Crystal	Space group	System	Functional	Remark	Result	observed
Be2Zn3S4Se	R3m	+2.4% uniaxial deformation along [11-20], cell otherwise fixed	DFT-r2SCAN	-	orientationally averaged effective hole mass (harmonic average) 0.536 mₑ	-
ordered MgHf0.5Zr0.5O3	Fm-3m	-	DFT-PBEsol	-	wavenumber of the lowest-lying optical phonon at the Brillouin zone centre (negative if imaginary) -301.3 cm-1	-
CsKGe2Br6	Pm	-3% uniaxial strain along [100], other dimensions held	DFT-r2SCAN	-	CBM effective mass 0.54 mₑ	-
Sr2MnO3Cl	P4/nmm	FM ordering	HSEsol	-	magnetic moment 0.57 μB per atom	-
ordered CuIn0.5Al0.5Te2	I-4	-	r2SCAN+rVV10	-	calculated band gap 1.00 eV	-
PbSiGe2	R3m	-	WC	-	calculated band gap 0.00 eV	-
Ti2CS MAX phase	-	at 4 GPa	PET-OMAD-S (machine-learned potential)	-	cell volume per atom 11.8 Å^3/atom	Ti2CS (P63/mmc) at ambient pressure: volume = 12.49 Å³/atom (diffraction)
Co2AgAl	P-6m2	-	optB88-vdW	-	magnetic moment 0.42 μB per atom	-
beta-Sn3N4	-	ε_[0001] = -3%, uniaxial	DFT-PBEsol	-	lattice parameter a 8.904 angstrom; unit-cell edge length c 3.332 angstrom; calculated density 5.983 g/cc; mean NN distance 2.020 angstrom; shortest N–neighbor distance in the first coordination shell 2.019 angstrom; d_max from N to its first coordination shell 2.059 angstrom	unstrained Sn3N4 (γ, spinel, Fd-3m): density = 7.42 g/cm³
ScGa2Al2N5	R3m	-	SevenNet-l3i5 (machine-learned potential)	-	formation energy from the elements -1.06 eV atom⁻¹	-
CaIrO2S	P4/mmm	-	MACE-MPA-0 (machine-learned potential)	-	cell volume per atom 15.3 Å^3/atom	-
VHfSi2	Pmmm	-	PET-MAD-S 1.6 (machine-learned potential)	-	G_VRH 59.12 GPa; aggregate Young's modulus Y (VRH) 155.1 GPa; ν_H 0.311; aggregate compressional wave velocity V_P 5.251 km s⁻¹; aggregate shear-wave velocity V_S 2.748 km s⁻¹; Debye temperature from elastic constants 369.9 K	-
ordered Cs0.5Rb0.5Cl4	Pc	-	DFT-HSE06	-	calculated band gap 3.95 eV	-
In3PAs2	Pmm2	+2% (001) biaxial strain	GFN1-xTB (tight binding)	without LO-TO splitting	highest optical phonon frequency at Γ 331 cm-1	-
Li3In	I4/mmm	at the lattice parameters of Li3Al	PET-MAD-S 1.6 (machine-learned potential)	without LO-TO splitting	highest optical phonon frequency at Γ 396 cm-1	-
MgFeO2	R-3m	+1.6% (0001) biaxial strain	DFT-PBEsol	-	electronic DOS in a window of about ±0.2 eV centered on the Fermi energy 0.441 states/eV per atom; average v_F 2.127 10⁵ m/s; spin polarization P close to the Fermi level -100 %; maximum site-projected spin moment 3.485 Bohr magnetons; total energy per atom referenced to zero strain 4.095 meV per atom; mean biaxial stress (tension positive) 4.611 GPa	-